Simulation summary

Q: What does optB86b-vdW give for half-Heusler MnIrSn?
A: The unit cell dimension a is 6.104 Å.
Experimentally, MnIrSn (F-43m) has a = 6.182 Å (diffraction).

Q: What does r2SCAN+U give for corundum-type Co4Nb2O9?
A: The volume per atom is 10.9 Å³ per atom.
Experimentally, Co4Nb2O9 (P-3c1) has a volume of 10.96 Å³/atom (diffraction).

Q: What does vdW-DF3-opt2 give for α-SrSiO3 in C2/c?
A: The unit cell dimension a is 12.316 Å, the b lattice parameter is 7.134 Å, the lattice parameter c is 10.916 Å and the lattice parameter β is 111.52 deg.
When SrSiO3 (C2/c) is measured, a = 12.305, b = 7.129, c = 10.861 Å (single crystal, single-crystal diffraction, on the paper's own axes).

Task: estimate the rev-vdW-DF2 result for AlB2-type yttrium disilicide.
Answer: volume per atom 19.0 Å³ per atom
Experimentally, it has a volume of 17.53 Å³/atom (diffraction).

Task: estimate the vdW-DF2 result for CrSb2 in Pnnm.
Answer: volume per atom 26.1 Å³ per atom
Experiment gives it a volume of 22.59 Å³/atom (diffraction).

Q: What does MS2 give for α-indium(I) chloride in P2_13?
A: The unit cell dimension a is 12.194 Å.
Experiment gives it a = 12.373 Å (β (yellow, cubic)).

Task: estimate the r2SCAN+D4 result for ruthenium(IV) oxide in Pa-3.
Answer: modulus of elasticity in shear (isotropic) 162 GPa, Young's modulus (isotropic average) 404 GPa, Poisson coefficient ν in the isotropic approximation 0.248, C11 454 GPa, C12 174 GPa and C13 174 GPa

Task: estimate the BLYP result for tetragonal bismuth oxide iodide in P4/nmm (remark: it relaxed far from the starting structure).
Answer: volume per atom 42.7 Å³ per atom
Measurements on it find a volume of 24.34 Å³/atom (295 K, diffraction).